DFT results

- PtAg₂Hg₂Cu₃ (Pmmm, orthorhombic): PBEsol bulk modulus 142 GPa
- Ru₄PdSi₅ (P4/mmm, tetragonal): PET-OMat-S (machine-learned potential) (remark: without LO-TO splitting) highest zone-center phonon frequency 466 cm-1
- TiIr₂In (P4/mmm, tetragonal): PBEsol+DMFT largest lasting moment of a d shell in the paramagnet 0.049 μB, largest instantaneous moment of a d shell 1.507 μB, mass enhancement of the quasiparticles 1.047
- Zr₅Sb₃P (P6₃/mcm, hexagonal), neutral Va_Sb defect, vs. pure elements, 36 atoms/cell: LDA (remark: doubtful: it includes the strain energy of another functional's geometry) formation energy 3.6 eV
- TiTa5W6 (C2/m): PBEsol+U density of states within about 0.4 eV of the Fermi level 0.900 states/eV per atom
- Sc₂MnRh₅B₂ (P4/mbm, tetragonal): r²SCAN (remark: not the ground state) lattice constant a 9.321 Å, lattice constant c 3.052 Å; vs expt.: a = 9.342, c = 3.058 Å (298 K)
- ordered CuIn₀.₅Al₀.₅O₂ (Pmma, orthorhombic), neutral Va_O defect (next to 2 Al, 1 Cu and 1 In), vs. pure elements, 32 atoms/cell: WC (remark: doubtful: it includes the strain energy of another functional's geometry) formation energy 3.9 eV
- Mg2PtSn (P63/mmc): PET-OMat-S (machine-learned potential) elastic constant C44 32.60 GPa, Poisson's ratio (Hill average) 0.325, longitudinal speed of sound in a polycrystal 4.173 km/s, transverse speed of sound in a polycrystal 2.125 km/s, elastic Debye temperature 261.6 K
- V₂WFe (Fm3̄m, cubic), Nb_V defect, 1 in every 16 substituted: PET-OMat-S (machine-learned potential) substitution energy 0.5 eV
- ordered Ga₀.₈Al₀.₂P₀.₈Sb₀.₂ (Cm, monoclinic), (0 1 0) facet, slab thickness = 7.9 Å: SOGGA ionization energy 5.2 eV
- NdScGe (I4/mmm, tetragonal), (0 0 1) facet, slab thickness = 7.9 Å: PBEsol+SOC density of states within about 0.2 eV of the Fermi level 2.900 states/eV per atom, largest spin moment on one atom 3.197 μB, largest orbital moment on one atom, in size 2.869 μB
- InGa₅Te₃Se₃ (Cm, monoclinic), free-standing 2D crystal, 2 ML: LDA (remark: doubtful) ionization energy 5.2 eV
- Ni₃In (Pm3̄m, cubic), Mn_In defect, 1 in every 8 substituted: optB86b-vdW (remark: doubtful: the average over energy may be far from the value at the Fermi level itself, and can even change the other way) spin polarisation near the Fermi level -15.56 %
- Ti₂Co₃Ge (P6₃/mmc, hexagonal), (101̄0) facet, slab thickness = 8.3 Å: r²SCAN surface energy 2.8 J/m2
- Ta3Nb2V2N7 (P3m1), W substituting for Ta (site 2 of 3), 8.33% W: r²SCAN lattice constant a 2.894 Å, lattice constant c 19.65 Å, mean distance from the doped site to its 6 nearest neighbours 2.178 Å, change in volume per atom -0.252 %
- Ag₃VTe₄ (P4̄3m, cubic), Se_Te defect, 1 in every 16 substituted: PET-MAD-S 1.6+D3(BJ) (machine-learned potential) substitution energy -0.4 eV
- InAl₅P₄Sb₂ (P3m1, trigonal), Ga_Al defect (site 1 of 5), 1 in every 15 substituted: r²SCAN substitution energy 0.5 eV
- Zr₂PdH₂ (I4/mmm, tetragonal): HSE12s+SOC density of states within about 0.2 eV of the Fermi level 0.588 states/eV per atom
- Mn₂Rh₆B (Fm3̄m, cubic), (1 1 1) facet, slab thickness = 4.5 Å: r²SCAN surface energy 2.1 J/m2
- Cu₃AsS₄ (P4̄3m, cubic), Pd_As defect, 1 in every 4 substituted: PET-OMAD-S (machine-learned potential) substitution energy 0.3 eV
- ordered Cd₀.₅Zn₀.₅Se (R3m, rhombohedral), (112̄0) facet, slab thickness = 8.3 Å: r²SCAN electron affinity 4.0 eV
- AgAu3Sn4Sb4 (P-43m): MACE-MPA-0 (machine-learned potential) shear modulus (Hill average) 3.52 GPa, Young's modulus (Hill average) 10.35 GPa, highest zone-centre vibration of the computed cell 117.3 cm⁻¹, energy of mixing from AgSnSb and AuSnSb in the F-43m structure 1.849 meV/atom, Poisson's ratio (Hill average) 0.472, longitudinal speed of sound in a polycrystal 2.776 km/s
- Mg7Sc (I4/mmm), neutral Mg vacancy (next to 12 Mg), 72-atom cell: TASK density of states within about 0.4 eV of the Fermi level 0.460 states/eV per atom
- Ba₈Sr₄O₁₁N (C2, monoclinic): LDA largest spin moment on one atom 0.523 μB
- ScZn₂SbO₆ (R3, rhombohedral): LDA calculated widest gap near the Fermi level 2.524 eV, calculated gap between filled and empty levels 2.524 eV
- Y₆GaSn₂ (P6̄2m, hexagonal), (101̄0) facet, slab thickness = 7.1 Å: r2SCAN+SOC (remark: doubtful: it includes the strain energy of another functional's geometry) surface energy 1.1 J/m2
- AlSb (F-43m), Cl substituting for Sb, 1 in 16: HSE06 calculated widest gap near the Fermi level 1.082 eV, calculated gap between filled and empty levels 0.337 eV; vs expt.: undoped AlSb (F-43m): band gap = 1.6 eV
- NbWCr2 (P4/mmm): r2SCAN+rVV10 density of states within about 0.4 eV of the Fermi level 0.616 states/eV per atom
- Ag₂Cu₄BiAsSe₈ (Amm2, orthorhombic): OFR2 (remark: doubtful: it includes the strain energy of another functional's geometry) formation energy -0.1 eV/atom
- Ti₄CoPd (P4/mmm, tetragonal): MACE-MPA-0 (machine-learned potential) (remark: doubtful: it relaxed to a cell whose proportions differ from the given one's by over 8%; without LO-TO splitting) highest zone-center phonon frequency 317 cm-1
- Co₃PtNi₃ (P6₃/m, hexagonal): r²SCAN density of states within about 0.4 eV of the Fermi level 0.916 states/eV per atom, spin polarisation near the Fermi level -68.13 %, largest spin moment on one atom 2.040 μB
- Sc₈SnSb₅ (I4̄, tetragonal), As_Sb defect (site 1 of 2), 1 in every 10 substituted: r²SCAN lattice constant a 8.632 Å, lattice constant c 8.698 Å, mean distance from the doped site to its 8 nearest neighbours 2.898 Å, change in volume per atom -1.400 %